First-principles data

TiTaNiPd [P4mm] was studied in DFT-r2SCAN, where its imaginary dielectric function ε$_2$ (interband only) at 0.5 eV equals 29, its imaginary dielectric function ε$_2$ (interband only) at 0.75 eV equals 45, its imaginary dielectric function ε$_2$ (interband only) at 1 eV equals 43, its imaginary dielectric function ε$_2$ (interband only) at 1.25 eV equals 31, its imaginary dielectric function ε$_2$ (interband only) at 1.5 eV equals 26 and its imaginary dielectric function ε$_2$ (interband only) at 2 eV equals 29.
rhombohedral K$_3$Tl$_4$InBr$_8$ [R$\bar{3}$m, #166] was studied in r2SCAN+rVV10 shifted to the HSE06 gap, where its long-wavelength refractive index equals 2.01, its high-frequency relative permittivity equals 4.04, its refractive index n (λ = 589 nm) equals 2.12, its long-wavelength Δn equals 0.007, its 589 nm birefringence equals 0.007 and its optical absorption edge at 1 μm⁻¹ (direct transitions only) equals 2.70 eV.
monoclinic BaCa(CO$_3$)$_2$ (barium calcium carbonate) [P2$_1$/m, #11] was studied in DFT-r2SCAN, where its band-gap shift per unit pressure equals -4.3 meV/GPa, its calculated slope of E$_g$ versus the natural logarithm of volume equals 0.26 eV, its calculated hydrostatic deformation potential of the lowest direct gap (dE/d ln V) equals 0.44 eV and its K equals 60.5 GPa. Measurements on it find a bulk modulus of 57 GPa (barytocalcite, monoclinic, single crystal, 300 K, high-pressure single-crystal and powder XRD).
K3Na5Cl8 [R-3m] was studied in r2SCAN+rVV10 shifted to the HSE06 gap, where its optical absorption edge at 1 μm⁻¹ (direct transitions only) equals 6.47 eV, its calculated E$_{onset}$ − E$_g$ equals 0.02 eV, its optical absorption edge at 10 μm⁻¹ (direct transitions only) equals 7.17 eV, its absorption coefficient at 589 nm from direct transitions equals 0.00 per μm and its ideal solar cell efficiency η (thickness L = 0.5 μm, direct absorption) equals 0.0 %.
Within r2SCAN+rVV10, triclinic TlRuBrCl$_6$ [P1, #1] is found to have a ⟨q$_{Bader}$⟩(Tl) of 0.79 e, a ⟨q$_{Bader}$⟩(Ru) of 1.41 e, a ⟨q$_{Bader}$⟩(Br) of 0.15 e and a ⟨q$_{Bader}$⟩(Cl) of -0.39 e.
ZnFe5O8 [I-4m2] was studied in r2SCAN+U, where its number of 3d electrons per zinc atom in filled states equals 9.9, its occupied Zn 3d band centre relative to the VBM equals -6.14 eV, its number of 3d electrons per iron atom in filled states equals 5.8, its occupied Fe 3d band centre relative to the VBM equals -6.49 eV, its number of 2p electrons per oxygen atom in filled states equals 5.2 and its occupied O 2p band centre relative to the VBM equals -4.52 eV.
Within DFT-r2SCAN, rhombohedral SrHgO$_2$ [R$\bar{3}$m, #166] is found to have an energy above the ground-state hull of 0.0 meV/atom, a cohesive energy of 3.84 eV atom⁻¹, a calculated density of 6.58 g/cm3 and an E$_{form}$ (SOC) of -1.864 eV atom⁻¹.
Within DFT-r2SCAN, monoclinic CaPt$_2$SnSb [P2$_1$/m, #11] is found to have an imaginary dielectric function ε$_2$ (interband only) at 0.5 eV of 47, an imaginary dielectric function ε$_2$ (interband only) at 0.75 eV of 31, an imaginary dielectric function ε$_2$ (interband only) at 1 eV of 26, an imaginary dielectric function ε$_2$ (interband only) at 1.25 eV of 22, an imaginary dielectric function ε$_2$ (interband only) at 1.5 eV of 18 and an imaginary dielectric function ε$_2$ (interband only) at 2 eV of 13.
KSn2I5 [I4/mcm] was studied in DFT-r2SCAN, where its r2SCAN gap without SOC equals 1.61 eV.
monoclinic BiGaTe$_3$ [P2$_1$/m, #11] was studied in DFT-HSE06, where its calculated min. direct gap equals 0.46 eV, its calculated SOC-corrected band gap equals 0.12 eV and its calculated lowest direct bandgap including spin-orbit interaction equals 0.16 eV.
hexagonal ScTiNi$_4$Ga$_2$ [P$\bar{6}$m2, #187] was studied in DFT-r2SCAN, where its R at λ = 450 nm equals 55 %, its R at λ = 550 nm equals 54 %, its R at λ = 633 nm equals 51 % and its R at λ = 650 nm equals 50 %.
Within DFT-r2SCAN, Nb2V4Zn3C3 [C2/c] is found to have a Nb-site V$_{zz}$ of 4.78 ×10²¹ V/m², an asymmetry parameter η of the Nb EFG tensor of 0.41, a magnitude of C$_Q$(Nb) of 37.0 MHz and a maximum niobium nuclear quadrupole resonance (NQR) frequency of 6.08 MHz.